Simulation summary

1. cubic cesium tin tribromide: rSCAN calculated minimum vertical band gap 0.625 eV
2. Ti3Al5 (space group Pmmm), under uniaxial strain of +1% in the [100] direction: EAM (force field) atomic volume 16.7 Å3/atom
3. Ga3PAs2 (space group P3m1), +1.5% biaxial strain in the (0001) plane, other dimensions held: GGA-PBE (remark: without LO-TO splitting) highest optical phonon frequency at Γ 334 1/cm
4. LaNiSi (space group I4_1md): GGA-PBEsol atomic volume 19.7 Å3/atom
5. KBiZr2O6 (space group P4/mmm): GGA-PBEsol atomic volume 13.9 Å3/atom
6. Al (space group Fm-3m): GGA-PBEsol electronic DOS in a window of about ±0.2 eV centered on the Fermi energy 0.385 states/eV per atom, average Fermi velocity 14.93 10⁵ m/s, Voigt–Reuss–Hill shear modulus 35.02 GPa, Hill Young's modulus EH 92.06 GPa, total energy relative to the hexagonal close-packed (A3) phase -35.98 meV per atom, isotropic Poisson ratio (VRH) 0.315 [experimental value: shear modulus 26 GPa (typical value), Young's modulus 72 GPa (pure, soft), Poisson's ratio 0.33 (cast)]
7. NaSbMn2O6 (space group P4mm): PBE+U ΔHf -1.72 eV atom⁻¹
8. Cs2BiPb3 (space group R-3m): SevenNet-l3i5 (machine-learned potential) Voigt–Reuss–Hill shear modulus 7.42 GPa, Hill Young's modulus EH 20.20 GPa, elastic modulus C11 32.91 GPa, elastic modulus C12 17.98 GPa, elastic modulus C13 19.69 GPa, elastic modulus C33 40.93 GPa
9. SnSi7 (space group P3m1), at the lattice parameters of GeSi7: r²SCAN electronic DOS in a window of about ±0.2 eV centered on the Fermi energy 0.078 states/eV per atom
10. antimony (space group P6/mmm): GGA-PBEsol crystal density 7.252 g cm⁻³, mean nearest-neighbour distance 3.055 Å, unit-cell parameter a 3.246 Å, length of lattice vector c 3.055 Å, average nearest-neighbor distance at the 8-coordinate Sb site 3.198 Å [experimental value: Sb (hex, R-3m): density 6.697 g/cm³]
11. indium monosulfide (space group C2/m), +1% biaxial (001) strain at constant perpendicular cell length: PBE+D3(BJ) mean nearest-neighbour distance 2.563 Å, minimum first-shell distance around In 2.563 Å, first-shell In bond distance (max.) 2.805 Å
12. TiSi5C6 (space group P3m1), +1% uniaxial deformation along [11-20], cell otherwise fixed: GGA-PBEsol mean nearest-neighbour distance 1.905 Å, minimum first-shell distance around Ti 1.982 Å, first-shell Ti bond distance (max.) 2.062 Å
13. BiAl3O6 (space group Pm): rSCAN (remark: doubtful) direction-averaged hole mass mh (harmonic mean) 3.240 m0
14. InAlSe2Te (space group Cm), under uniaxial strain of +0.75% in the [100] direction: PBE+D3(BJ) atomic volume 25.6 Å3/atom
15. Pd2Ga (space group P-62m): rSCAN atomic volume 14.7 Å3/atom [experimental value: Pd2Ga (Pnma): volume 14.43 Å³/atom (295 K, diffraction)]
16. MgZn3S3Te (space group P3m1): PBE+D3(BJ) atomic volume 22.7 Å3/atom
17. InGa2AlP4 (space group Pm), under uniaxial strain of +2% in the [001] direction: GGA-PBE first-shell Ga bond distance (max.) 2.447 Å, mean transverse normal strain -0.449 %
18. Mo2SSe2Te (space group P3m1), +0.5% biaxial strain in the (0001) plane: rev-vdW-DF2 direction-averaged hole mass mh (harmonic mean) 0.988 m0, strain energy 0.591 meV per atom, average in-plane stress (tensile positive) 1.032 GPa
19. Ce2RuAlO6 (space group I4/m): GGA-PBE largest atomic spin magnetic moment 0.586 Bohr magnetons
20. Cd2HgS2Se (space group Imm2): PET-MAD-S 1.6 (machine-learned potential) (remark: without LO-TO splitting) highest optical phonon frequency at Γ 274 1/cm
21. Cd5S4Se (space group R3m), external pressure of 6 GPa: vdW-DF-C09 calculated band gap Eg 1.00 eV
22. Ca2Sc2CAs2 (space group P-6m2), +1.2% uniaxial strain along [0001]: GGA-PBE atomic volume 23.6 Å3/atom
23. In2TeSe, sheet: HSE (remark: doubtful) ionization potential (IP) 6.06 eV
24. HfZr3O8 (space group P-4m2), +1.5% biaxial strain in the (001) plane: PET-OMat-S (machine-learned potential) strain energy 8.479 meV per atom, average in-plane stress (tensile positive) 7.673 GPa